Calculated properties

Calculations on a substitutional Br impurity at the S site (site 2 of 3) in PdNb2S6 (C2/m, No. 12) (1 out of 18) with HSE06+D3(BJ) yield a DOS near E_F (about ±0.4 eV) of 0.117 states/eV per atom.
Calculations on Cd5S3SeTe(100) surface (Imm2, No. 44) (6.4 Å thick film) with PBEsol yield a CBM depth below vacuum of 4.16 eV.
Calculations on the (10-10) surface of La6RuSn2 (P-62m) (14.5 Å film) with r2SCAN yield an electron work function of 2.39 eV.
With r2SCAN+D4, we obtain for a substitutional K impurity at the Cs site in CsMg2Zn2As3 (P-4m2, No. 115) (1 out of 4) a ΔE_sub of 0.33 eV.
With BEEF-vdW, we obtain for the (11-20) surface of Cd3HgS2Te2 (P3m1) (4.4 Å film) a calculated band gap of 2.04 eV.
With OFR2, we obtain for Sr3GeO (Imma, No. 74) a m_e* of 0.14 m_0.
With rev-vdW-DF2, we obtain for SnZnSe2 (Pmn21, No. 31) (remark: doubtful: the k-mesh, or the interpolation on it, may be too coarse) a 589 nm reflectivity of 46.52 %, a refractive index at 589 nm of 3.712 and an extinction coefficient κ (λ = 589 nm) of 2.358.
Calculations on a substitutional Li impurity at the Mg site (site 2 of 3) in Mg5RhCu4 (P4/mmm, No. 123) (1 out of 20) with r2SCAN yield a ΔE_sub of 0.31 eV.
Calculations on CaPt6B2 (P6/mmm, No. 191) with PBEsol yield a mean atomic volume of 16.1 Å³/atom.
With HSE06, we obtain for La substituting for Sc in ScHfPd6 (P63/mmc) (1 in 4) (remark: doubtful: it includes the strain energy of another functional's geometry) a ΔE_sub of 0.59 eV.
With r2SCAN+rVV10, we obtain for Ti3Co5Al2 (P4/mmm, No. 123) a DOS near E_F (about ±0.2 eV) of 0.352 states/eV per atom, a spin polarisation near the Fermi level of 78.90 % and a largest single-site spin moment (m_max) of 1.340 μB.
Calculations on a neutral missing Co atom (14-fold site) in Fe4Co3Ni (Pmmm, No. 47) (32 atoms/cell) with PBEsol yield a DOS near E_F (about ±0.4 eV) of 0.956 states/eV per atom, a spin polarisation near the Fermi level of -66.98 %, a net magnetic moment of the simulation cell (spin only) of 65.26 μB and a largest single-site spin moment (m_max) of 2.797 μB.
Calculations on In2GaAl2N5 (I-4m2) with DD-RSH-CAM yield a calculated maximum gap around the Fermi energy of 2.415 eV and a calculated occupied-unoccupied gap of 2.415 eV.
With rev-vdW-DF2, we obtain for a substitutional Y impurity at the Ca site in CaPd2Ga3 (P6/mmm, No. 191) (1 out of 6) (remark: doubtful: it includes the strain energy of another functional's geometry) a ΔE_sub of -0.57 eV.
With HISS, we obtain for RbSbTe2(11-20) surface (R3m, No. 160) (8.9 Å thick film) (remark: doubtful: it includes the strain energy of another functional's geometry) an E_surf of 0.14 J/m².
Calculations on Sc substituting for Ti in L12 TiPd3 (Pm-3m) (1 in 8) with MS-PBEl (remark: doubtful: the k-mesh, or the interpolation on it, may be too coarse) yield a DOS near E_F (about ±0.4 eV) of 0.236 states/eV per atom.
With r2SCAN+D3(BJ), we obtain for 2H-NbSe2 (P63/mmc) a DOS near E_F (about ±0.4 eV) of 0.712 states/eV per atom.
With HISS, we obtain for La3Pt2CuIn3(10-10) surface (P-62m, No. 189) (6.7 Å thick film) (remark: doubtful: it includes the strain energy of another functional's geometry) an E_surf of 1.19 J/m².
With r2SCAN+SOC, we obtain for SrV3O8 (C2/m) a DOS near E_F (about ±0.4 eV) of 0.141 states/eV per atom, a largest single-site spin moment (m_max) of 0.896 μB and a largest absolute orbital contribution to an atom's magnetic moment of 0.009 μB.
Calculations on TaMnRuGa(110) surface (F-43m, No. 216) (6.4 Å thick film) with PET-OMat-S (machine-learned potential) yield an E_surf of 2.03 J/m².
With DD-RSH-CAM, we obtain for a neutral missing S atom (site 2 of 3) in Li5AlS4 (P21/m, No. 11) (40 atoms/cell) a calculated maximum gap around the Fermi energy of 3.943 eV and a calculated occupied-unoccupied gap of 3.943 eV.
Calculations on a (110) surface slab of GdCu (thickness ~12 Å, Ag replacing the outermost Cu atoms) with PBEsol yield a DOS near E_F (about ±0.2 eV) of 1.147 states/eV per atom, a spin polarisation near the Fermi level of -11.83 % and a largest single-site spin moment (m_max) of 7.027 μB.
With OFR2, we obtain for Hg substituting for Ga in CdGaNO (Pca21) (1 in 8) a calculated occupied-unoccupied gap of 0.127 eV.
With PBEsol, we obtain for Cs4Ga2H8ClF (I4/mmm, No. 139) an alloy formation enthalpy from the P4/mmm parent compounds Cs2GaH4F and Cs2GaH4Cl of -6.519 meV atom⁻¹.
With PBEsol, we obtain for SrPb4Se5 (Immm, No. 71) a formation enthalpy of -0.84 eV atom⁻¹.
With HSEsol, we obtain for M-type YTaO4 a calculated band gap of 5.66 eV. Experiment gives it an optical gap of 5.0 eV (single crystal, absorption edge from Tauc plots of polarized transmittance).
Calculations on RuCuAl2(110) surface (Fm-3m, No. 225) (10.5 Å thick film) with PBEsol yield a calculated band gap of 0.00 eV.
With r2SCAN, we obtain for a neutral interstitial C atom in Y4GeBiSe2 (P2/m, No. 10) (32 atoms/cell) a DOS near E_F (about ±0.4 eV) of 0.281 states/eV per atom.
With HISS, we obtain for the (001) surface of CaLaSe2 (I41/amd) (14.8 Å film) an electron work function of 2.11 eV.
Calculations on a substitutional Nb impurity at the Ta site in SrTa2O6 (P4/mmm, No. 123) (1 out of 8) with TPSS (remark: doubtful: it includes the strain energy of another functional's geometry) yield a ΔE_sub of 1.35 eV.
With HSE06, we obtain for MgNbCo2(110) surface (P4/mmm, No. 123) (4.3 Å thick film) (remark: doubtful) an electron work function of 4.21 eV.
With SOGGA, we obtain for AgGa2AsSe2 (I-4m2) a calculated occupied-unoccupied gap of 0.000 eV.